Experimentally, ZrMo2 (Fd-3m) has a = 7.59 Å (C15 Laves, polycrystal). With BLYP, we obtain for C15 ZrMo2 a lattice constant a of 7.701 Å. Experiment gives Ru2TiGe (Fm-3m) a = 6.034 Å (polycrystal, 300 K, powder X-ray diffraction). Calculations on Ru2TiGe [Fm-3m] with B3LYP yield a lattice constant a of 6.091 Å. When VSi2 (P6422) is measured, a = 4.571 Å (hexagonal). Calculations on hexagonal VSi2 with HSEsol yield a lattice constant a of 4.488 Å and a lattice constant c of 6.280 Å. When Pd2HfIn (Fm-3m) is measured, a = 6.53 Å (polycrystal, powder XRD). With DFT-r2SCAN, we obtain for Pd2HfIn [Fm-3m] a lattice constant a of 6.549 Å. When In6S7 (P21/m) is measured, a = 9.09, b = 3.887 Å (crystal structure determination, on the paper's own axes). Calculations on In6S7 [P21/m] with DFT (LDA) yield a lattice constant a of 8.954 Å, a lattice constant b of 3.838 Å, a lattice constant c of 16.830 Å and a cell angle β of 101.46 degrees. In experiments on Rb2CuCl4 (Cmce), a = 15.54 Å (295 K, neutron powder diffraction, on the paper's own axes). Calculations on Rb2CuCl4 [Cmce] with rVV10 yield a lattice constant a of 15.693 Å, a lattice constant b of 7.087 Å and a lattice constant c of 7.088 Å. Measurements on Cu3SbSe4 (I-42m) find a = 5.654, c = 11.256 Å (tetragonal). Calculations on Cu3SbSe4 [I-42m] with B3LYP yield a lattice constant a of 5.797 Å and a lattice constant c of 11.559 Å. Experimentally, SrBi2O6 (P-31m) has a = 5.541, c = 5.34 Å (diffraction). Calculations on SrBi2O6 [P-31m] with rev-vdW-DF2 yield a lattice constant a of 5.624 Å and a lattice constant c of 5.336 Å. Experimentally, BaI2 (Pnma) has a = 8.922, b = 5.304, c = 10.695 Å (diffraction, on the paper's own axes). With DFT-HSE06, we obtain for orthorhombic BaI2 [Pnma] a lattice constant a of 8.946 Å, a lattice constant b of 5.396 Å and a lattice constant c of 10.816 Å. Experimentally, CoSe2 (Pa-3) has a = 5.859 Å. With optB86b-vdW, we obtain for cubic CoSe2 [Pa-3] a lattice constant a of 5.802 Å. Experimentally, Mn2Sb (P4/nmm) has a = 4.078, c = 6.557 Å (tetragonal Cu2Sb-type). With DFT-PBEsol, we obtain for tetragonal Mn2Sb [P4/nmm] a lattice constant a of 3.861 Å and a lattice constant c of 6.199 Å. In the lab, Mn3Sn (P63/mmc) shows a = 5.66, c = 4.52 Å (Ni3Sn (D0_19) type, single-phase alloy near 21.4 at.% Sn, X-ray diffraction). Calculations on Mn3Sn [P63/mmc] with vdW-DF-cx yield a lattice constant a of 5.415 Å and a lattice constant c of 4.312 Å.